Q: What does r2SCAN meta-GGA give for Ca3Ag3BiP2 (P-6) (remark: without LO-TO splitting)?
A: The highest Γ-point phonon frequency is 234 1/cm.

Q: What does DFT (PBEsol) give for IrNiZn6 (Pmm2, no. 25)?
A: The Θ_D (elastic) is 319.5 K.

Task: estimate the DFT (PBEsol) result for VSn2TaO8 (Immm).
Answer: calculated band gap 0.00 eV

Task: estimate the AM05 result for Na2MgH4 (I4/mmm, no. 139).
Answer: stiffness matrix element C33 58.01 GPa, stiffness matrix element C44 25.32 GPa, isotropic Poisson ratio (VRH) 0.192, longitudinal acoustic velocity (polycrystalline average) 6.688 km/s, transverse acoustic velocity v_T in polycrystalline form 4.129 km/s and Θ_D (elastic) 580.7 K

Task: estimate the PET-OMat-S+D3(BJ) (machine-learned potential) result for Hf3Pt2NiGe3 (P3m1).
Answer: VRH shear modulus G 66.36 GPa, Young's modulus (Voigt–Reuss–Hill average) 173.8 GPa, stiffness matrix element C11 241.4 GPa, stiffness matrix element C12 110.5 GPa, stiffness matrix element C13 101.4 GPa and stiffness matrix element C33 261.0 GPa

Q: What does PBEsol+DMFT give for V3CuN (Pm-3m, no. 221)?
A: The long-time d-shell moment in the paramagnet (maximum over sites) is 0.390 μB, the max. instantaneous d moment is 1.915 μB and the quasiparticle mass enhancement factor m*/m_b is 1.482.

Task: estimate the PBEsol+SOC result for MgLa2CoO6 (R-3, no. 148).
Answer: mean density of states in a window of roughly ±0.2 eV centred on E_F 0.557 states/eV per atom, largest local magnetic moment (spin contribution) 0.745 μB and maximum magnitude of the site-projected orbital moment 0.072 μB

Q: What does HSE06 hybrid DFT give for LaMn2SiN (Cmcm) (-0.75% uniaxial strain along [100])?
A: The largest local magnetic moment (spin contribution) is 3.908 μB.

Task: estimate the GW (G₀W₀@HSE06) result for cristobalite-type GeO2 (P4_12_12, no. 92).
Answer: calculated minimum direct band gap 6.971 eV
As measured, GeO2 (rutile, P42/mnm) has a band gap of 4.68 eV (10 K, optical absorption).

Q: What does HSE06 hybrid DFT give for CuF2 (P42/mnm)?
A: The V/N is 11.3 Å3/atom.
Experiment gives CuF2 (P21/c) a volume of 11.45 Å³/atom (diffraction).

Task: estimate the HSEsol result for FeCo2Ni9 (P4/mmm, no. 123) (at 4 GPa).
Answer: calculated band gap 0.00 eV

Task: estimate the PET-MAD-S 1.6 (machine-learned potential) result for La2Rh3Ag (R-3m, no. 166).
Answer: bulk modulus K 115 GPa

Task: estimate the r²SCAN+D3(BJ)+SOC result for La2Ir3CuTl4 (P-4m2).
Answer: mean density of states in a window of roughly ±0.2 eV centred on E_F 0.446 states/eV per atom

Q: What does PET-OMAD-S (machine-learned potential) give for Hf11Ru (Immm, no. 71) (remark: without LO-TO splitting)?
A: The highest Γ-point phonon frequency is 171 1/cm.

Task: estimate the r²SCAN+SOC result for FeGa2Al6 (P-62m).
Answer: net spin moment 0.05 μB per atom

Q: What does DFT (PBEsol) give for Gd2Rh3Al (R-3m, no. 166) (at 7.5 GPa)?
A: The mean density of states in a window of roughly ±0.2 eV centred on E_F is 0.445 states/eV per atom, the near-E_F spin polarization is -1.46 % and the largest local magnetic moment (spin contribution) is 6.801 μB.

Q: What does r2SCAN meta-GGA give for ScMnIr (Imma, no. 74)?
A: The net spin moment is 0.00 μB per atom.

Task: estimate the PET-OMat-S (machine-learned potential) result for VMo2 (P-3m1, no. 164).
Answer: bulk modulus K 231 GPa

Q: What does r2SCAN meta-GGA give for FePd3Au (Cmcm, no. 63) (on the lattice of FePd3Cu)?
A: The mean NN distance is 2.634 Å and the ⟨d⟩ from the Au site to its 12 NNs is 2.691 Å.

Task: estimate the HSE06 hybrid DFT result for Sc8ZrN6 (R-3, no. 148).
Answer: V/N 14.1 Å3/atom

Q: What does WC give for FeAuSb4 (P2/m, no. 10) (+3% biaxial strain in the (001) plane, other dimensions held)?
A: The mean density of states in a window of roughly ±0.2 eV centred on E_F is 0.691 states/eV per atom, the strain-induced change in total energy is 26.05 meV/atom and the average in-plane stress (σ_xx + σ_yy)/2 (tensile > 0) is 5.555 GPa.

Q: What does r2SCAN meta-GGA give for ZrNH (P4_222, no. 93)?
A: The heat of formation is -1.09 eV/atom.

Task: estimate the HSE06 hybrid DFT result for ordered Zr0.75Ti0.25O2 (P-43m, no. 215).
Answer: lattice parameter along the a axis 5.063 Å, crystal density 5.751 g/cc and mean NN distance 1.994 Å

Task: estimate the DFT (PBEsol) result for Sc4InY2As7 (R-3m, no. 166) (at 4.5 GPa).
Answer: V/N 20.4 Å3/atom

Task: estimate the rev-vdW-DF2 result for GaBiSe2Te (P3m1, no. 156).
Answer: V/N 27.1 Å3/atom

Q: What does MS1 give for MgTi4Co5 (P4/mmm, no. 123)?
A: The calculated band gap is 0.00 eV.

Q: What does DFT (PBEsol) give for AgInSn (F-43m, no. 216) (remark: without LO-TO splitting)?
A: The highest Γ-point phonon frequency is 129 1/cm.

Task: estimate the MACE-MPA-0 (machine-learned potential) result for Cs3RbLi2BiAs (P3m1, no. 156).
Answer: frequency of the lowest Γ-point optical mode (negative values denote imaginary frequencies) 20.40 1/cm

Q: What does r2SCAN meta-GGA give for Nb4Ir4Ga2BiSb (I-4, no. 82) (+4.5% shear strain between [110] and [001])?
A: The calculated minimum direct band gap is 0.597 eV.

Q: What does DFT (PBEsol) give for Pb3ZnS2Se2 (R3m, no. 160)?
A: The crystal density is 7.752 g/cc, the mean NN distance is 2.835 Å, the lattice parameter along the a axis is 4.083 Å, the c lattice constant is 40.47 Å and the ⟨d⟩ from the Zn site to its 6 NNs is 2.691 Å.

Task: estimate the HSE06 hybrid DFT result for Li4Sr4Bi3Sb (I4mm) (-0.75% uniaxial strain along [100]).
Answer: c lattice constant 15.06 Å, crystal density 5.423 g/cc, mean NN distance 3.069 Å, minimum distance from Sb to its nearest neighbors 2.890 Å, distance from Sb to its farthest first-shell neighbor 2.890 Å and average transverse strain 0.195 %

Task: estimate the r2SCAN meta-GGA result for La2Pt8P (Amm2, no. 38) (+0.8% uniaxial strain along [100]).
Answer: lattice parameter along the a axis 4.314 Å, unit-cell parameter b 17.54 Å, c lattice constant 5.434 Å, crystal density 15.10 g/cc, mean NN distance 2.568 Å and minimum distance from P to its nearest neighbors 2.226 Å